Computed values

OFR2 run on Ga2AlBSb4 [P3m1] finished: density of states within about 0.2 eV of the Fermi energy = 0.040 states/eV per atom
DFT (r2SCAN) run on HfCo5 [Cmmm, no. 65] finished: formation energy from the elements = -0.08 eV atom⁻¹
DSH run on Ba3Lu4O9 [R32, no. 155], [11-20]–[1-100] shear strain: +3.6% finished: theoretical minimum direct energy gap = 6.016 eV [measured: unstrained Ba3Lu4O9 (R3): band gap 5.64 eV (powder, diffuse reflectance)]
DFT (r2SCAN) run on LiCa2NSe [P4/mmm, no. 123] (remark: doubtful) finished: static dielectric constant ε0 = 20.1
DFT (r2SCAN) run on MoB [I41/amd] finished: intrinsic resistivity at 300 K = 13.4 μΩ-cm [measured: resistivity 45 μΩ cm (α, 298 K)]
hybrid DFT (HSE06) run on MgSc3N [Pm-3m, no. 221] finished: density of states within about 0.2 eV of the Fermi energy = 0.492 states/eV per atom
PET-OMat-S (machine-learned potential) run on Fe2CoPtNi2 [P4mm, no. 99], -1.6% biaxial strain parallel to (110) (remark: without LO-TO splitting) finished: highest-frequency Γ mode without LO–TO splitting = 275 1/cm
PET-MAD-S 1.6 (machine-learned potential) run on ZnGeN2 [I-42d, no. 122] (remark: without LO-TO splitting) finished: highest-frequency Γ mode without LO–TO splitting = 756 1/cm [measured: ZnGeN2 (Pna21): highest zone-centre phonon 785.9 cm⁻¹ (single crystal, polarized micro-Raman)]
EAM (force field) run on Zr8Co2NiPt [P422, no. 89] finished: volume = 18.8 Å3/atom
PET-OMat-S (machine-learned potential) run on Ca3La2 [R-3m, no. 166], 8 GPa finished: volume = 30.7 Å3/atom
DFT (PBEsol) run on VAu3 [P4/nmm, no. 129] finished: frequency of the lowest Γ-point optical mode (negative values denote imaginary frequencies) = 50.35 1/cm
DFT (PBEsol) run on CsScCdF6 [P312, no. 149] finished: formation energy from the elements = -3.13 eV atom⁻¹